Compound & Space group & System & Functional & Remark & Computed electronic band gap [eV] & experimental value \\
\hline
(11$\bar{2}$0) ordered CdS$_{0.75}$Se$_{0.25}$ surface & P3m1, #156 & thickness t = 6.4 Å & AM05 & - & 2.1 & - \\
Al3InP2Sb2 & Cm & - & PBE0 & - & 2.2 & - \\
palladium bromide & R$\bar{3}$m, #166 & nanosheet, number of layers: 1 & LDA & - & 0.0 & - \\
Bi$_{2}$Sb$_{2}$Se$_{3}$Te$_{2}$S & Cm, #8 & - & HSE06 & doubtful: the gap is so narrow that the bands may be crossed or inverted & 0.0 & - \\
Te$_{11}$Se & C2, #5 & - & PBEsol & - & 0.0 & - \\
(10$\bar{1}$0) 2H-aluminium phosphide surface & - & thickness t = 6.7 Å & PBE & - & 1.8 & bulk AlP (phase not stated): band gap = 2.45 eV (approximate) \\
(100) PtPb$_{4}$ surface & P4/nbm, #125 & thickness t = 6.7 Å & PBEsol & - & 0.0 & bulk PtPb4 (tetragonal, related to C16, P4/nbm): band gap = 0 eV (a metal, no gap) \\
lead monoxide & P4/nmm, #129 & nanosheet, number of layers: 2 & rVV10 & - & 1.9 & bulk PbO (tetragonal, P4/nmm): band gap = 1.9 eV (indirect) \\
(11$\bar{2}$0) ordered Cd$_{0.5}$Zn$_{0.5}$S surface & P3m1, #156 & thickness t = 5.9 Å & HSE06@PBE & - & 3.3 & - \\
potassium chloride & Pm$\bar{3}$m, #221 & - & PBE & - & 4.8 & KCl (Fm-3m): band gap = 8.4 eV (direct) \\
(001) rutile-type chromium dioxide surface & - & thickness t = 5.8 Å & PBEsol & - & 0.6 & - \\
gamma-P3N5 & Imm2 & - & LAK & - & 3.5 & P3N5 (amorphous): optical gap = 5.1 eV (film, approximate value) \\
ordered Al$_{0.5}$Ga$_{0.5}$As & Cm, #8 & - & PBEsol+D3 & - & 1.1 & - \\
(110) rock-salt magnesia surface & - & thickness t = 17.9 Å & PBE0@PBE & - & 4.5 & bulk MgO (Fm-3m): band gap = 7.8 eV \\
ZnSnS$_{2}$ & R3m, #160 & - & PBE0@PBE & - & 2.1 & - \\
In$_{2}$Al$_{3}$Ga$_{3}$As$_{8}$ & C2, #5 & - & vdW-DF-C09 & - & 0.5 & - \\
(001) orthorhombic-II hafnia surface & - & thickness t = 9.8 Å & r2SCAN & - & 4.3 & bulk HfO2 (amorphous): band gap = 5.7 eV (electron energy loss spectroscopy) \\
Cd2Sn3O8 & C2/m & (110) surface, 10.9 Å film & PBEsol & - & 1.1 & - \\
(11$\bar{2}$0) InYAl$_{2}$N$_{4}$ surface & P3m1, #156 & thickness t = 5.1 Å & PBEsol & - & 0.8 & - \\
ordered WS$_{1.5}$Se$_{0.5}$ & Cm, #8 & nanosheet, number of layers: 1 & GLLB-SC & - & 2.5 & - \\
(10$\bar{1}$0) hexagonal gallium(III) phosphide surface & - & thickness t = 13.3 Å & HSE06@PBE & - & 2.0 & GaP (P63mc): band gap = 2.19 eV (nanostructure, film, 10 K, photoluminescence excitation) \\
magnesium arsenide & C2/m, #12 & - & PBE+D3(BJ) & - & 0.9 & Mg3As2 (cubic, Ia-3): band gap = 2.6 eV \\
BaCu & P6$_{3}$/mmc, #194 & - & PBE & - & 0.0 & - \\
(001) alpha-cristobalite silicon dioxide surface & - & thickness t = 8.8 Å & PBE0@PBE & - & 6.3 & bulk SiO2 (phase not stated): band gap = 9.0 eV (300 K) \\